Simulation summary

Within HSEsol, orthorhombic Pb$_{3}$Au$_{6}$Nb$_{2}$Ta in #65 (constrained to the TaNb$_{2}$Au$_{6}$Ga$_{3}$ lattice) is found to have a computed band gap E$_{g}$ of 0.00 eV.
orthorhombic TaLuN$_{2}$O in #26 (constrained to the LaTaN$_{2}$O lattice) was studied in HSE06 hybrid DFT, where its computed band gap E$_{g}$ equals 2.45 eV.
Mo4SnPN2 in P-6m2 (on the lattice of Ti4SnPN2) was studied in AM05, where its computed band gap E$_{g}$ equals 0.00 eV.
tetragonal ordered Mg$_{0.5}$Cd$_{0.5}$Se in #115 was studied in DFT-LDA, where its computed band gap E$_{g}$ equals 1.50 eV.
Within GGA-PBEsol, pyrite-type MgF$_{2}$ is found to have a computed band gap E$_{g}$ of 6.85 eV. In experiments on MgF2 (P42/mnm), the band gap is 12.4 eV (reflectance).
Within DFT-LDA, trigonal PtHf$_{3}$Se$_{8}$ in #164 ((0001) biaxial strain, ε = +1.6%) is found to have a computed band gap E$_{g}$ of 0.17 eV.
MgZnS2 in R3m (-4.5% biaxial strain in the (0001) plane, other dimensions held) was studied in HSE06 hybrid DFT, where its computed band gap E$_{g}$ equals 4.00 eV.
Within MS-PBEl, orthorhombic AlGa$_{3}$NAs$_{3}$ in #25 is found to have a computed band gap E$_{g}$ of 0.28 eV.